At the r2SCAN level, Mn2NaCl6 (space group No. 5) shows a computed band gap of 0.00 eV.
At the r2SCAN+U level, ZrCrF6 (space group No. 139) shows a formation energy of -3.52 eV per atom.
At the LDA level, YRu3Be2 (space group P6/mmm) shows a density of 8.22 g/cm³ and a states at Fermi level of 1.27 per eV per atom.
According to HSE06, BiRbSb (space group No. 12) has a computed band gap of 0.36 eV.
At the the learned potential PET-OMATPES, at its own relaxed structure and not DFT's level, NiRb2I4 (space group No. 121) shows a volume in a learned potential, at its own relaxed structure of 44.35 Å³ per atom, a formation energy in a learned potential, at its own relaxed structures of -1.091 eV per atom and an energy above rivals in a learned potential, at its own relaxed structures of 78 meV per atom.
According to r2SCAN, LiGaO2 (space group Pna21) has a net magnetic moment of 0.00 μB per atom.
According to PBE, NbBiO4 (space group No. 9) has a volume of 14.6 Å³ per atom. Experiment gives NbBiO4 (P-1) a volume of 13.55 Å³/atom (diffraction).
At the PBE level, Be3Tc (space group No. 194) shows a net magnetic moment of 0.00 μB per atom.